| crystal | symmetry | case | theory | remark | result | observed |
|---|---|---|---|---|---|---|
| ZnSnS₂ | #166 | - | WC | - | volume 19.8 Å³/atom | - |
| Mg2SiO4 | P-3m1 | +2% uniaxial strain along [0001] | rigid-ion Morse (force field) | - | energy relative to the unstrained cell 3.808 meV/atom; uniaxial stress, positive in tension 5.701 GPa | - |
| AlB2-type ThNi₂ | - | on the lattice of ThCu2 | DFT-PBEsol | without LO-TO splitting | top optical phonon 145 cm-1 | - |
| CdSbSnBr | Pmmn | -0.75% uniaxial strain along [010] | DFT-PBEsol | - | longest distance from Cd to its first shell of neighbours 2.989 Å; mean transverse strain 0.286 % | - |
| PtFe | #221 | - | DFT (r2SCAN) | not the ground state | energy of formation -0.18 eV/atom | PtFe (P4/mmm): formation enthalpy -46 kJ/mol (high-temperature direct synthesis calorimetry) |
| PbZr3O4F6 | Fm-3m | at 4 GPa | DFT (r2SCAN) | - | volume 11.5 Å³/atom | - |
| TiZrO4 | Pmn21 | - | DFT (r2SCAN) | - | energy of formation -3.51 eV/atom | TiZrO4 (alloy, Pbcn): formation enthalpy -2024 kJ/mol (298.15 K, oxide-melt solution calorimetry) |
| LaPt2B | P6222 | - | SevenNet-l3i5 (machine-learned potential) | - | volume 17.9 Å³/atom | volume 17.38 Å³/atom (diffraction) |
| MgLa₂O₄ | #139 | +2.4% uniaxial strain along [110], other dimensions held | SevenNet-0 (machine-learned potential) | - | energy relative to the unstrained cell 4.654 meV/atom; uniaxial stress, positive in tension 4.392 GPa | - |
| NaNbSeS | P-6m2 | -0.75% uniaxial strain along [0001] | MACE-MPA-0 (machine-learned potential) | - | volume 19.5 Å³/atom | - |
| InCu7O4 | P2/m | +3% uniaxial strain along [001], other dimensions held | DFT-PBE | - | mean distance to the nearest neighbour 1.938 Å; shortest distance from In to its first shell of neighbours 2.575 Å; longest distance from In to its first shell of neighbours 2.575 Å | - |
| trigonal selenium | #154 | -3.6% biaxial strain in the (0001) plane | optB88-vdW | - | lowest optical phonon at the zone centre (negative if imaginary) 125.8 cm⁻¹ | - |